First-principles data

| Formula | System | Functional | Remark | Result | experimental value |
|---|---|---|---|---|---|
| ferroelectric o-phase (Pca21) HfO₂ (001) layer between two grounded Nb (110) contacts | 8 cation planes thick, bcc Nb strained to fit the film, abrupt single-domain model, polarization counted from cubic fluorite, at the interface that the polarization points toward | r2SCAN+rVV10 | not checked against measurements | vertical distance between the outermost film cations and the electrode's surface plane 2.67 Å; buckling Δz of the first electrode plane 0.65 Å; QTAIM charge per unit area on the closer half of the electrode 0.90 e/nm²; average Bader charge of the film's outermost O atoms -1.33 e; z(outermost O) − z(outermost cations) in the film (z pointing outward) 1.18 Å | - |
| amorphous oxide with a metal composition of In:Ga:Zn = 1:3:6 | In atom (bonded to 5 O at 2.05 to 2.35 Å), melt-quench model no. 1, without defects | HSE06 on r2SCAN geometries | such values missed their lab check, which had only other elements; a learned potential made the glass | QCC C_Q for In-115 254 MHz | - |
| 2H-tungsten(IV) selenide | Nᵢ center | DD-RSH-CAM | a lower state may be missing; this method missed its lab check on levels | zero-phonon line for electron capture in charge state 0 0.79 eV; reorganization energy for electron capture by the q = 0 defect 0.10 eV; average phonon energy for electron capture in charge state 0 30 meV; lower limit of the Huang-Rhys parameter for electron capture at q = 0 3.3; classical barrier for nonradiative electron capture in the 0 charge state 1.25 eV; peak emission energy Eem for electron capture at charge 0 (if radiative) 0.70 eV | - |
| the reactant complex of the gas-phase protolysis HfI4 + CH3OH → Hf(CH3O)I3 + HI | singlet | PBE0-D3(BJ)//ωB97X-D3(BJ) | not checked against measurements | 298 K enthalpy referenced to the isolated reactants -70.3 kJ mol⁻¹ | - |
| the reaction 2 RuCl4(g) + 14 SiH2I2(g) → Ru2Si3(s) + 7 SiI4(g) + 4 SiCl2(g) + 14 H2(g) | - | rev-vdW-DF2 | this method missed its lab check, putting depositions too far uphill | ZPE-uncorrected reaction energy (electronic energies only) -8.20 eV; reaction Gibbs energy at 200 °C with all gaseous species at partial pressures of 1 bar -12.52 eV; reaction Gibbs energy at 300 °C with all gaseous species at partial pressures of 1 bar -13.30 eV; reaction Gibbs energy at 400 °C with all gaseous species at partial pressures of 1 bar -14.10 eV | - |
| the gas-phase dissociation MoCpCl → MoCl + Cp | - | ωB97M-V//ωB97X-D3(BJ) | not checked against measurements | bond dissociation energy at 0 K 3.83 eV | - |
| diamond cubic elemental silicon | Ga_Si–Al_Si pair, charge -1, spin 1/2, about C3v symmetry, nucleus: Si with 4 Si at 2.35 to 2.36 Å, 3.71 Å from the atom with the most spin, mean of 3 alike | HSE06 | - | Voronoi atomic spin population ρ 0.031 electrons; PAW-sphere s spin population of the atom 0.002 electrons; p-projected spin magnetization within the atom's PAW sphere 0.011 electrons; integrated d spin density inside the atomic PAW sphere 0.001 electrons | - |
| a-HfO₂ slab with 6.7 surface OH per nm² | reaction C4H12NSi* + H2 → C4H13NSi + H* at a full inhibitor layer of bis(dimethylamino)dimethylsilane (bound by SiMe2(NMe2)2 + H* → SiC4H12N* + C2H7N; 1.7 per nm²), 1.19 nm² surface unit cell, gas-phase pressure of 10 Pa | transition-state theory on HSE06-D3(BJ)//r2SCAN+rVV10 | r2SCAN+rVV10 missed its lab check on layers' densities and losses; from a constrained structure, not a true saddle; one patch of a glass that a learned potential made; with estimated vibrations | common logarithm of the net per-site reaction rate in s⁻¹ at 150 °C, competition from other reactions ignored -30.1; common logarithm of the net per-site reaction rate in s⁻¹ at 250 °C, competition from other reactions ignored -24.0; common logarithm of the net per-site reaction rate in s⁻¹ at 350 °C, competition from other reactions ignored -19.8; common logarithm of the net per-site reaction rate in s⁻¹ at 450 °C, competition from other reactions ignored -16.8 | - |
| amorphous WO₃ with 4.1 OH/nm² (model of the native oxide on W) | reaction H2 → H* + H*, 1.46 nm² surface unit cell, gas-phase pressure of 10 Pa | transition-state theory on r2SCAN+rVV10 | this method missed its lab check on barriers; one patch of a glass that a learned potential made; the product can fall back, so it assumes a further step that takes 1 s; with estimated vibrations | common logarithm of the net per-site reaction rate in s⁻¹ at 150 °C, competition from other reactions ignored -22.4; common logarithm of the net per-site reaction rate in s⁻¹ at 250 °C, competition from other reactions ignored -20.0; common logarithm of the net per-site reaction rate in s⁻¹ at 350 °C, competition from other reactions ignored -18.5; common logarithm of the net per-site reaction rate in s⁻¹ at 450 °C, competition from other reactions ignored -17.3 | - |
| CH₃NCCH₂ on CsCl-structured RuSi(110), mixed Ru/Si termination | - | r2SCAN+rVV10//rev-vdW-DF2 | the same calculation in rev-vdW-DF2 missed its lab check | chemisorption or physisorption energy (negative if bound) -2.09 eV; formation energy w.r.t. CH₄(g) + NH₃(g) + H₂(g) 3.61 eV | - |
| dissociation of adsorbed CH₃N(CH₃)CH₂CN(CH₃)CH₃ into adsorbed CH₃N(CH₂)CH₂CN(CH₃)CH₃ and H on Co(0001) | - | harmonic transition-state theory on RPBE//rev-vdW-DF2 | - | log10 of the rate constant of the forward reaction in s⁻¹ at 200 °C 3.9; log10 of the rate constant of the forward reaction in s⁻¹ at 300 °C 5.4; log10 of the rate constant of the forward reaction in s⁻¹ at 400 °C 6.5; log10 kb (s⁻¹ per site, unit coverages) at 300 °C 6.1 | - |
| gas-phase ion-pair formation e⁻ + tBuCOOH → (CH3)3CCO2⁺ (as loosely held pieces) + H⁻ + e⁻ | parent molecule: pivalic acid | r2SCAN-D4//ωB97X-D3(BJ) | not checked against measurements | 0 K thermochemical threshold energy 9.36 eV | - |
| face-centered cubic iridium | migration of the Re_Ir–Va_Ir pair, path: the lowest for long-range travel | PBEsol | a rival form or path lies close; this method missed its lab check | activation volume for migration (positive when the barrier increases with pressure) 3.5 Å3; biaxial strain sensitivity of the activation energy for migration, (111) plane, tension positive, signed minimum over orientations -149 meV/%; rate of change of the diffusion barrier with equibiaxial tensile strain in the (111) plane, highest value over orientations -102 meV/%; minimum strain derivative of the migration barrier over orientations, uniaxial stress along [100] (tensile strain positive) -183 meV/%; largest (most positive) strain coefficient of the migration energy among orientations, under uniaxial tension along [100] 37 meV/% | - |
| clean Ru(0001) | N atom (in C10H24N3W; bonded to C and W, and to Ru of the surface; one of 2 alike) of reacted W(NtBu)2(NMe2)2 (split into C10H24N3W (on Ru) and C2H6N (on Ru)), coverage 0.63 × 10¹⁴ cm⁻² | RPBE ΔSCF on r2SCAN+rVV10 geometries | its lab check passed, but had no case like this; other products may be lower | binding energy of the N 1s photoemission line (zero at the Fermi level, calibrated using one measured line) 397.05 eV | - |
| L12 Al₃Lu | - | r²SCAN | - | a-axis lattice constant 4.160 Å | a = 4.191 Å (powder, X-ray diffraction) |
| an In vacancy with added 2 H near the interface of amorphous Al2O3 on amorphous In3GaZn2O8 | 2.3 Å into the amorphous In3GaZn2O8 from interface 1 | r²SCAN | one site in one model; one charge is only metastable; the glass itself may hold the carrier; the same calculation in HSE06 missed its lab check | E(+2/+1) − EV, with EV of amorphous In₃GaZn₂O₈ -0.07 eV | - |
| H-covered GaP(001)-2×2 | reaction In(CH3)3(g) + H* → In(CH3)2* + CH4(g) (exchange with a surface group; the molecule's C atom bonds to the surface group's H atom, and the rest of the molecule stays on the surface) at a surface P atom, one H on each dimer, 1.18 nm² cell | transition-state theory on RPBE//r2SCAN+rVV10 | not checked against measurements | log₁₀ of the rate of crossing the barrier from the gas, per free site, in s⁻¹, at p = 1 Torr and T = 400 °C -5.0; log₁₀ of the rate of crossing the barrier from the gas, per free site, in s⁻¹, at p = 1 Torr and T = 550 °C -4.1; log₁₀ of the rate of crossing the barrier from the gas, per free site, in s⁻¹, at p = 1 Torr and T = 700 °C -3.4 | - |
| splitting of chemisorbed CH₃CCHCCH₂ into adsorbed CH₃CCHCCH and a hydrogen adatom on Si-terminated NiSi₂(111) | - | harmonic transition-state theory on optB88-vdW//rev-vdW-DF2 | the same calculation in rev-vdW-DF2 missed its lab check on barriers | log10 of the rate constant of the forward reaction in s⁻¹ at 200 °C 0.4; log10 of the rate constant of the forward reaction in s⁻¹ at 300 °C 2.7; log10 of the rate constant of the forward reaction in s⁻¹ at 400 °C 4.3; log10 kb (s⁻¹ per site, unit coverages) at 300 °C 6.7 | - |
| gaseous CoOI2 | name: diiodooxocobalt | CCSD(T)//ωB97X-D3(BJ) | not checked against measurements; not a one-electron transition, so may not be a spectrum's first strong band; probably a little low, as the bonds to iodine come out too short | vertical detachment energy (VDE) of the anion 4.69 eV | - |
| gaseous Zr(NEt2) | name: (diethylamido)zirconium | ωB97M-V without VV10//ωB97X-D3(BJ) | a ground state's spin is unsure | μ 1.95 D | - |
| Al-doped rutile TiO₂ with 1 Al replacing Ti and 1 interstitial H per 8 formula units | most stable configuration found, (110)-oriented film coherently strained on RuO₂, P1 symmetry, axes of the ideal rutile cell with a ≤ b, monodomain, 0 K, fixed strain | r2SCAN+rVV10 with PBEsol's Born charges and ε∞ | this method missed its lab check; a very soft mode makes the permittivity uncertain normal to the film; the cell is polar, so this may be a frozen ferroelectric's response; undoped rutile TiO2 comes out much too soft | ⟨εs⟩ 149; static εr perpendicular to the film surface 213; static dielectric constant along a 128; static relative permittivity along the b axis 150; static permittivity parallel to the c axis 169 | - |
| clean Pt(111) | reaction Ru(chd)(CO)3 → RuC9H8O3* (in which its Ru-C bond parts; Ru(chd)(CO)3 = tricarbonyl(1,3-cyclohexadiene)ruthenium), A = 1.07 nm² per cell | r2SCAN+rVV10 | this method missed its lab check on barriers; its electronic state is in doubt; the adsorbed molecule has a nearly broken bond; the saddle may be that of another motion | activation barrier relative to the adsorbed state 2.41 eV | - |
| amorphous oxide with a metal composition of In:Ga:Zn = 1:1:2 | O atom (bonded to 2 In and 2 Zn at 2.03 to 2.21 Å), melt-quench model no. 1, without defects | HSE06 on r2SCAN geometries | such values missed their lab check; a learned potential made the glass | C_Q(¹⁷O) 4.73 MHz | - |
| the gas-phase dissociative ionization e⁻ + VO2 → VO⁺ + O + 2 e⁻ | - | CCSD(T)//ωB97X-D3(BJ) | not checked against measurements; some of this molecule's thresholds have a large triples correction | 0 K thermochemical threshold energy 13.01 eV | - |
| a stack of MoS2, WS2 and MoS2 (bottom to top) in AbA BcB AbA stacking | sites lettered from the bottom, anions in capitals, strained to a common lattice | rev-vdW-DF2 | not checked against measurements | vdW gap d_vdW between layers 1 and 2 from the bottom (atomic plane to atomic plane) 3.038 Å; vdW gap d_vdW between layers 2 and 3 from the bottom (atomic plane to atomic plane) 3.038 Å | - |
| wurtzite Al0.67Sc0.33N with In on 4.17% of the cation sites | stress-free, one quasi-random Al30Sc16In2N48 cell | PBEsol | the same calculation in r2SCAN+rVV10 missed its lab check | εxx^∞ (x ⊥ c) 5.49; ε∞ (E ∥ c) 5.82 | - |
| ionizing electron–Si(CF₃)F collision producing SiF + CF₃⁺ + 2e in the gas phase | - | ωB97M-V//ωB97X-D3(BJ) | not checked against measurements | 0 K thermochemical threshold energy 12.04 eV | - |
| clean Si₀.₅Ge₀.₅(001)-(2×1) with ain-plane = a_Si (ε = −2.0%) | reaction AsH3(g) → AsH2* + H* (dissociative adsorption) at the two atoms of one dimer (bare Si and bare Si), A = 2.36 nm² per surface cell | rev-vdW-DF2//r2SCAN+rVV10 | not checked against measurements; one random arrangement of the alloy | adsorption energy before reaction, E(adsorbed) − E(separated) -0.89 eV; reaction energy from separated reactants to product -2.14 eV | - |
| ZrO₂/SiO₂ bilayer on (001) silicon | O atom (bonded to 2 Si at 1.61 to 1.62 Å with an angle of 146°; 2.5 Å into the amorphous SiO2 from the Si/SiO2 interface at the channel's upper face) in a stack | HSE06 | one small model of the interface | q_IAO(O) in the ground state -0.92 e | - |
| SiO₂/Si₃N₄ (model 2) | Si atom (bonded to 4 O at 1.61 to 1.65 Å; 5.0 Å into the amorphous SiO2 from the interface) in a stack | r2SCAN ΔSCF on HSE06 geometries | atoms' shifts narrowly missed their lab check; one small model of the interface; the frozen core made Si's shifts 12% too large in test molecules; includes this model's interface dipole | Si 2p BE shift (reference: mean peak position inside the amorphous Si₃N₄ film) 1.90 eV | - |
| wurtzite zinc monoxide | Sn_Zn center, charge +2, atom: O with 1 Sn at 1.97 Å and 3 Zn at 2.07 to 2.09 Å, 2.0 Å from the defect | r²SCAN | - | QTAIM atomic charge of O in the ground state -1.26 e; shift in the QTAIM atomic charge of O from its value in the defect-free crystal 0.01 e | - |
| one Ir atom on free-standing monolayer 1H-WSe2 with one Se vacancy in the upper face | where it lands from above, in a periodic sheet of 80 atoms | HSE06+rVV10 on r2SCAN+rVV10 geometries | - | ε_HOMO relative to E_vac on the atom's side -5.33 eV; bottom empty electronic level, measured from the vacuum level on the side where the atom sits -4.29 eV | - |